Calculated properties

Task: estimate the PBEsol result for Ga2Se5 in I4/m, no. 87.
Answer: bulk modulus K 25 GPa

Q: What does PBEsol give for TaNbWC2 in P2/m, no. 10?
A: The bulk modulus K is 302 GPa.

Task: estimate the MACE-MPA-0 (machine-learned potential) result for SrMgNiGa in R3m.
Answer: bulk modulus K 37 GPa

Task: estimate the HSE06 result for Re3Ga in Fm-3m, no. 225.
Answer: bulk modulus K 330 GPa

Q: What does PBEsol give for PdInSn in F-43m, no. 216?
A: The bulk modulus K is 90 GPa.

Q: What does PET-OMat-S+D3(BJ) (machine-learned potential) give for MgCdSeS in Pc?
A: The bulk modulus K is 45 GPa.

Task: estimate the SevenNet-l3i5 (machine-learned potential) result for VNi in P21/m, no. 11.
Answer: bulk modulus K 204 GPa

Task: estimate the PBEsol result for Al5PAs3Sb in R3m, no. 160.
Answer: bulk modulus K 70 GPa

Q: What does SevenNet-l3i5 (machine-learned potential) give for Nb4Rh in I4/m, no. 87?
A: The bulk modulus K is 179 GPa.

Q: What does HSE06 give for TiNbZn2 in P4/mmm, no. 123?
A: The bulk modulus K is 134 GPa.

Task: estimate the HSE06 result for Mg2LaCdP3 in P63/mmc, no. 194.
Answer: bulk modulus K 66 GPa

Task: estimate the r2SCAN result for In5As4Sb in I-4m2, no. 119.
Answer: bulk modulus K 54 GPa

Q: What does PBEsol give for Sb2TlO4F in C2/m, no. 12?
A: The bulk modulus K is 66 GPa.

Q: What does PBEsol give for Ta5Fe in P4/mmm, no. 123?
A: The bulk modulus K is 216 GPa.

Q: What does PBEsol give for MgMn2Hg2Te5 in Imm2, no. 44 (remark: not the ground state)?
A: The bulk modulus K is 41 GPa.

Q: What does PBEsol give for Pb2HfTiO6 in Imm2?
A: The bulk modulus K is 116 GPa.

Q: What does PET-OMAD-S (machine-learned potential) give for CaAg5Mg in I-4m2?
A: The bulk modulus K is 73 GPa.

Task: estimate the MACE-MPA-0 (machine-learned potential) result for ZnIn2HfO6 in R3, no. 146.
Answer: bulk modulus K 145 GPa

Task: estimate the PBEsol result for antifluorite K2S.
Answer: bulk modulus K 21 GPa

Task: estimate the PBEsol result for SrGe2Bi in P4/mmm, no. 123.
Answer: bulk modulus K 52 GPa

Q: What does WC give for Mg2CdZnTe4 in P-4m2, no. 115?
A: The bulk modulus K is 40 GPa.

Q: What does PET-OMAD-S (machine-learned potential) give for LiVO3 in Cm, no. 8?
A: The bulk modulus K is 44 GPa.

Task: estimate the PET-OMat-S (machine-learned potential) result for YCoNi3Sn in P2/m, no. 10.
Answer: bulk modulus K 135 GPa

Task: estimate the MACE-MPA-0 (machine-learned potential) result for K3RbCu2Sb2 in Pm, no. 6.
Answer: bulk modulus K 20 GPa

Q: What does PET-OMat-S (machine-learned potential) give for MgCuPtAl in F-43m?
A: The bulk modulus K is 124 GPa.

Task: estimate the PBEsol result for LiGaSe2 in P-4m2, no. 115.
Answer: bulk modulus K 41 GPa

Task: estimate the PBEsol result for TaW2Mo3 in P4/mmm, no. 123.
Answer: bulk modulus K 284 GPa

Task: estimate the PET-OMat-S (machine-learned potential) result for Ru3RhAl4 in Cmmm, no. 65.
Answer: bulk modulus K 194 GPa

Task: estimate the r2SCAN result for pyrite-type SiN2.
Answer: bulk modulus K 351 GPa
Experiment gives it a bulk modulus of 354 GPa.

Task: estimate the PBEsol result for BaZn2AgGe in I4mm, no. 107.
Answer: bulk modulus K 61 GPa

Q: What does r2SCAN give for LuSc4 in I4/mmm, no. 139?
A: The bulk modulus K is 49 GPa.

Task: estimate the PBEsol result for ZrNi2Ag3 in P6/mmm, no. 191.
Answer: bulk modulus K 145 GPa